First-principles data

Formula, Symmetry, System, Theory, Remark, Result, lab value
Al10Re2Th, #63, -, r2SCAN, -, formation energy per atom -0.38 eV per atom, -
BN, #42, (010) surface, r2SCAN+rVV10, -, ionization energy 5.91 eV, -
normal spinel In2MgS4, -, -, r2SCAN+rVV10, -, atomic volume 22.3 Å³ per atom, volume = 21.80 Å³/atom (diffraction)
BiClF2, P21/m, -, r2SCAN+rVV10, -, bulk modulus B 56 GPa, -
Al2Ca3O6, #139, (001) surface, r2SCAN, -, ionization energy 4.42 eV, -
AuMnSe4, #10, -, r2SCAN, the magnetic order is undecided, net magnetization 0.67 μB per atom, -
4H-Ba0.5Sr0.5MnO3, -, -, Boltzmann equation in r2SCAN+U, -, "relative contribution of phonon coherences to the lattice thermal conductivity at 300 K (BTE, r2SCAN+U) 8.81 %; r2SCAN+U BTE mode-averaged phonon linewidth normalized by frequency at 300 K 2.04 %", -
orthorhombic MgN2Si, #33, -, r2SCAN, -, "phononic thermal conductivity κph parallel to the crystallographic a axis at 300 K from the BTE at the r2SCAN level 53.60 W m⁻¹ K⁻¹; lattice contribution to the thermal conductivity along b at 300 K (Boltzmann transport, r2SCAN meta-GGA) 60.92 W m⁻¹ K⁻¹; κL along c at 300 K (r2SCAN-BTE) 60.41 W m⁻¹ K⁻¹; phonon mean free path at which the normalized cumulative κL reaches 0.5 (BTE with r2SCAN, T = 300 K) 215.2 nm; isotopically pure average lattice thermal conductivity at 300 K (r2SCAN, BTE) 61.03 W m⁻¹ K⁻¹; four-phonon contribution to the total scattering rate of heat-carrying phonons at 300 K (BTE, r2SCAN) 2.1 %", "thermal conductivity = 21.9 W/(m K) (ceramic), thermal conductivity = 23 W/(m K) (ceramic, 300 K)"